Computed values

B3PW91 gives B2PSb [P-4m2] (on the lattice of B2PAs) a calculated smallest direct gap of 1.722 eV. r2SCAN+D4 gives BI$_3$ (boron triiodide) [P6$_3$/m, #176] (at 6 GPa) a calculated smallest direct gap of 2.282 eV. DFT-HSE06 predicts that hexagonal germanium dioxide (-1.6% uniaxial strain along [1-100]) has a calculated smallest direct gap of 5.516 eV. As measured, unstrained GeO2 (hexagonal, quartz type, P3121) has a band gap of 6.6 eV. MGGAC gives V2MoO8 [Cmm2] (+2% uniaxial strain along [100]) a calculated smallest direct gap of 1.750 eV. DFT-HSE06 predicts that Al4SiC4 [P63mc] (-1.5% biaxial strain in the (0001) plane) has a calculated smallest direct gap of 2.677 eV, an energy relative to the unstrained cell of 8.048 meV/atom and a mean in-plane stress, positive in tension of -7.940 GPa. Experimentally, unstrained Al4SiC4 (hexagonal wurtzite-type Al4SiC4, P63mc) has a smallest direct gap of 3.2 eV (phase modulated spectroscopic ellipsometry). DFT-HSE06 gives Al$_3$As$_2$Ga$_2$P$_3$ [Imm2, #44] (at 2 GPa) a calculated smallest direct gap of 2.209 eV. DFT-HSE06 predicts that BiNbO$_4$ (bismuth niobate) [C2/c, #15] has a calculated smallest direct gap of 3.868 eV. When BiNbO4 (P-1) is measured, the optical gap is 3.36 eV (at an unstated temperature, by diffuse reflectance, on a polycrystal). rVV10 gives Mg4Cl3FAt4 [I-42m] a calculated smallest direct gap of 1.445 eV. HISS+SOC predicts that ordered BaS$_{0.5}$Se$_{0.5}$ [R$\bar{3}$m, #166] has a calculated smallest direct gap of 3.223 eV. DFT-r2SCAN gives AsIn$_4$PSb$_2$ [Pmm2, #25] (+1% biaxial strain in the (001) plane) (remark: doubtful: the gap is so narrow that the bands may be crossed or inverted) a calculated smallest direct gap of 0.040 eV. RS-DDH predicts that AlGaInP$_3$ [P6$_3$mc, #186] has a calculated smallest direct gap of 1.805 eV. HSE06+D3(BJ) gives ordered SnS$_{1.5}$Te$_{0.5}$ [P$\bar{3}$m1, #164] a calculated smallest direct gap of 1.248 eV. DFT-r2SCAN gives CsS$_2$Sc [C2/c, #15] a calculated smallest direct gap of 3.005 eV. M06-SX predicts that AgCuAl2O4 [P-6m2] (-2.4% biaxial strain in the (0001) plane) has a calculated smallest direct gap of 3.844 eV. DFT (LDA) gives As$_2$CaO$_6$ [C2/m, #12] a calculated smallest direct gap of 3.019 eV. DD-PBE0 gives delafossite CuGaO2 [R-3m] a calculated smallest direct gap of 3.780 eV. In experiments on CuGaO2 (Pna21), the band gap is 1.47 eV (powder, diffuse reflectance absorption edge).